Computed values

Calculations on MnU$_{2}$ (P6/mmm) with r2SCAN meta-GGA (remark: doubtful) yield a stiffness matrix element C12 of 100.3 GPa, a stiffness matrix element C13 of -9.39 GPa, a stiffness matrix element C33 of 366.2 GPa, a stiffness matrix element C44 of 153.9 GPa, a maximum spin magnetic moment on a single atom of 3.194 μB and a Poisson's ratio (Voigt–Reuss–Hill average) of 0.103.
With GGA-PBEsol, we obtain for Pt$_{2}$MnTi (P4/mmm) a stiffness matrix element C12 of 152.9 GPa, a stiffness matrix element C13 of 154.6 GPa, a stiffness matrix element C33 of 356.9 GPa, a stiffness matrix element C44 of 138.6 GPa, a maximum spin magnetic moment on a single atom of 2.948 μB and a μ$_{orb}$ of the most magnetic element of 0.041 μB.
Calculations on Al$_{2}$Mn (P4/mmm) with GGA-PBEsol yield a stiffness matrix element C12 of 8.62 GPa, a stiffness matrix element C13 of 46.20 GPa, a stiffness matrix element C33 of 307.2 GPa, a stiffness matrix element C44 of 76.66 GPa, a maximum spin magnetic moment on a single atom of 1.390 μB and a Poisson's ratio (Voigt–Reuss–Hill average) of 0.212.
Experimentally, MnTe (F-43m) has a C12 of 31 GPa (film, Brillouin light scattering) and a C44 of 14.7 GPa (film, Brillouin light scattering). Experimentally, MnTe (NiAs type, P63/mmc) has an ordered moment of 5 μB (for Mn). Experimentally, MnTe (hexagonal, P63/mmc) has a longitudinal speed of sound of 3.32 km/s (306 K, in 40 kOe magnetic field) and a transverse speed of sound of 1.73 km/s (321 K, in 40 kOe magnetic field). Calculations on zinc-blende MnTe with GGA-PBEsol (remark: not the ground state) yield a stiffness matrix element C12 of 28.11 GPa, a stiffness matrix element C44 of 13.77 GPa, a maximum spin magnetic moment on a single atom of 4.150 μB, a Poisson's ratio (Voigt–Reuss–Hill average) of 0.358, a polycrystalline longitudinal sound velocity of 3.027 km s⁻¹ and a polycrystalline transverse sound velocity of 1.422 km s⁻¹.
With r2SCAN meta-GGA, we obtain for Mn$_{2}$SbBi (R$\bar{3}$m) (lattice parameters set to Sc$_{2}$SbBi values) a stiffness matrix element C12 of 20.27 GPa, a stiffness matrix element C13 of 24.91 GPa, a stiffness matrix element C33 of 53.78 GPa, a stiffness matrix element C44 of 23.31 GPa, a maximum spin magnetic moment on a single atom of 4.421 μB and a Poisson's ratio (Voigt–Reuss–Hill average) of 0.267.
Calculations on UCoSb (F-43m) with BEEF-vdW (remark: doubtful) yield a stiffness matrix element C12 of 47.26 GPa, a stiffness matrix element C44 of 29.09 GPa, a maximum spin magnetic moment on a single atom of 2.273 μB, a Poisson's ratio (Voigt–Reuss–Hill average) of 0.308, a polycrystalline longitudinal sound velocity of 3.838 km s⁻¹ and a polycrystalline transverse sound velocity of 2.021 km s⁻¹.
With rev-vdW-DF2, we obtain for Pt$_{3}$Mo (Pm$\bar{3}$m) a stiffness matrix element C12 of 210.9 GPa, a stiffness matrix element C44 of 129.2 GPa, a maximum spin magnetic moment on a single atom of 1.272 μB, a Poisson's ratio (Voigt–Reuss–Hill average) of 0.324, a polycrystalline longitudinal sound velocity of 4.676 km s⁻¹ and a polycrystalline transverse sound velocity of 2.386 km s⁻¹.
With GGA-PBEsol, we obtain for InCo$_{2}$Mn (Fm$\bar{3}$m) (lattice parameters set to MnCo$_{2}$Al values) a stiffness matrix element C12 of 306.0 GPa, a stiffness matrix element C44 of 181.3 GPa, a maximum spin magnetic moment on a single atom of 2.613 μB, a Poisson's ratio (Voigt–Reuss–Hill average) of 0.354, a polycrystalline longitudinal sound velocity of 6.736 km s⁻¹ and a polycrystalline transverse sound velocity of 3.200 km s⁻¹.
Experiment gives NpP (Fm-3m) an ordered moment of 2.2 μB (for Np). Calculations on rock-salt NpP with GGA-PBEsol yield a stiffness matrix element C12 of 13.20 GPa, a stiffness matrix element C44 of 7.38 GPa, a maximum spin magnetic moment on a single atom of 3.127 μB and a Poisson's ratio (Voigt–Reuss–Hill average) of 0.347.
Calculations on Hf8Ru3Au (P4/mmm) with HSE06 hybrid DFT (remark: doubtful) yield a stiffness matrix element C12 of 61.10 GPa.
Experiment gives AuFe (P4/mmm) an ordered moment of 2.5 μB (film, for Fe). Calculations on L10 AuFe with r2SCAN meta-GGA yield a stiffness matrix element C12 of 122.7 GPa, a stiffness matrix element C13 of 136.0 GPa, a stiffness matrix element C33 of 205.3 GPa, a stiffness matrix element C44 of 68.99 GPa, a maximum spin magnetic moment on a single atom of 3.196 μB and a Poisson's ratio (Voigt–Reuss–Hill average) of 0.362.
With GAM, we obtain for ZnPtCoTi (F$\bar{4}$3m) (remark: not the ground state) a stiffness matrix element C12 of 119.7 GPa, a stiffness matrix element C44 of 113.5 GPa, a maximum spin magnetic moment on a single atom of 1.298 μB, a Poisson's ratio (Voigt–Reuss–Hill average) of 0.282, a polycrystalline longitudinal sound velocity of 4.771 km s⁻¹ and a polycrystalline transverse sound velocity of 2.630 km s⁻¹.